Calculated properties

Calculations on InGeCrF6 [P3, No. 143] with TPSSh yield a net magnetic moment μ of 0.33 Bohr magnetons per atom.
With optB86b-vdW, we obtain for TiCu [P21/m, No. 11] (in the TiPt lattice) a net magnetic moment μ of 0.15 Bohr magnetons per atom.
Calculations on tau-MnAl [P4/mmm, No. 123] with r2SCAN+rVV10 yield a net magnetic moment μ of 1.34 Bohr magnetons per atom.
With r2SCAN, we obtain for CdCoCu4O6 [Pmm2, No. 25] (remark: not the ground state; doubtful) a net magnetic moment μ of 0.12 Bohr magnetons per atom.
Calculations on Mn2FeCoAl8 [I4/mmm, No. 139] with AM05 yield a net magnetic moment μ of 0.20 Bohr magnetons per atom.
Calculations on MnWPt10 [C2/m, No. 12] with PBEsol+SOC (remark: not the ground state) yield a net magnetic moment μ of 0.37 Bohr magnetons per atom.
Calculations on BaFeSO6 [P312, No. 149] with TASK yield a net magnetic moment μ of 0.22 Bohr magnetons per atom.
With PBEsol+SOC, we obtain for Fe3Ni3SbAs2 [P-62m, No. 189] (remark: not the ground state) a net magnetic moment μ of 0.79 Bohr magnetons per atom.
Calculations on Rb4RhO4 [C2/m] with SCAN0 yield a net magnetic moment μ of 0.33 Bohr magnetons per atom.
Calculations on FeBe3 [P4/mmm, No. 123] (uniaxial strain ε = +1.6% along [110]) with r2SCAN+SOC (remark: not the ground state) yield a net magnetic moment μ of 0.00 Bohr magnetons per atom.
Calculations on CuHg2As2O8 [P-1, No. 2] with LDA yield a net magnetic moment μ of 0.00 Bohr magnetons per atom.
With HISS, we obtain for SnFe3Ge2 [P6/mmm, No. 191] a net magnetic moment μ of 1.34 Bohr magnetons per atom.
Calculations on Mn2Fe2Ni [I4mm] (-0.5% uniaxial strain along [001]) with r2SCAN yield a net magnetic moment μ of 2.81 Bohr magnetons per atom.
Calculations on GeRu2O6 [P-31m, No. 162] with PBEsol yield a net magnetic moment μ of 0.19 Bohr magnetons per atom.
Calculations on Na3MnH6 [R-3] (-3.6% biaxial strain in the (11-20) plane) with AM05 yield a net magnetic moment μ of 0.20 Bohr magnetons per atom.
Calculations on MnCoPtNi [Pmmm, No. 47] (biaxially strained by -0.75% in the (001) plane) with HSE06 yield a net magnetic moment μ of 1.88 Bohr magnetons per atom.
Calculations on Fe3Ge [Fm-3m] (+3% biaxial strain in the (110) plane, other dimensions held) with PBEsol yield a net magnetic moment μ of 1.39 Bohr magnetons per atom. Experiment gives unstrained Fe3Ge (Fm-3m) a saturation moment per atom of 1.323 μB (saturation magnetisation).
Calculations on VPtGa [P-62m, No. 189] with PBEsol yield a net magnetic moment μ of 0.16 Bohr magnetons per atom.
With HISS, we obtain for Sc3CoIn2 [P4/mmm, No. 123] a net magnetic moment μ of 0.11 Bohr magnetons per atom.
With MS-PBEl, we obtain for MnCd3O4 [Pmmm, No. 47] a net magnetic moment μ of 0.00 Bohr magnetons per atom.
With LDA, we obtain for Ti2CoPb [F-43m, No. 216] a net magnetic moment μ of 0.72 Bohr magnetons per atom.
With r2SCAN, we obtain for SrCuO6I [P312, No. 149] (uniaxial strain ε = -0.75% along [1-100]) (remark: doubtful: two programs disagree under PBEsol) a net magnetic moment μ of 0.22 Bohr magnetons per atom.
With M06-SX, we obtain for ZrMoSe2Te2 [P2/m, No. 10] a net magnetic moment μ of 0.29 Bohr magnetons per atom.
Calculations on Hf2V2CN3 [Pmm2] with PBEsol yield a net magnetic moment μ of 0.04 Bohr magnetons per atom.
Calculations on MoGaOI4 [C2, No. 5] with HSE06 yield a net magnetic moment μ of 0.14 Bohr magnetons per atom.
With r2SCAN, we obtain for CaNi3Zn2 [P6/mmm, No. 191] (in the CaNi3Al2 lattice) a net magnetic moment μ of 0.00 Bohr magnetons per atom.
Calculations on VTe2 [P-3m1, No. 164] (shear strain of +3.6% between the [1-100] and [0001] directions) with r2SCAN+D3(BJ) (remark: doubtful: the cells may be in different spin or electronic states, so their differences needn't come from the stated change) yield a net magnetic moment μ of 0.43 Bohr magnetons per atom.
With r2SCAN, we obtain for fluorite-type CrO2 [Fm-3m] a net magnetic moment μ of 0.67 Bohr magnetons per atom. Measurements on CrO2 (P42/mnm) find a saturation moment per atom of 0.677 μB (0 K).
With optB86b-vdW, we obtain for Fe5Rh [C2/m, No. 12] a net magnetic moment μ of 2.30 Bohr magnetons per atom.
With AM05+SOC, we obtain for CeCuGe [P63/mmc, No. 194] (biaxially strained by -1.6% in the (0001) plane) a net magnetic moment μ of 0.29 Bohr magnetons per atom. Measurements on unstrained CeCuGe (P63/mmc) find a saturation moment per atom of 0.4 μB (powder, 4.2 K, magnetization to 35 T extrapolated to zero field).
With r2SCAN, we obtain for CaCoSn [P4/nmm, No. 129] a net magnetic moment μ of 0.55 Bohr magnetons per atom.
With PBEsol+SOC, we obtain for Ti3Mg2 [R-3m] a net magnetic moment μ of 0.42 Bohr magnetons per atom.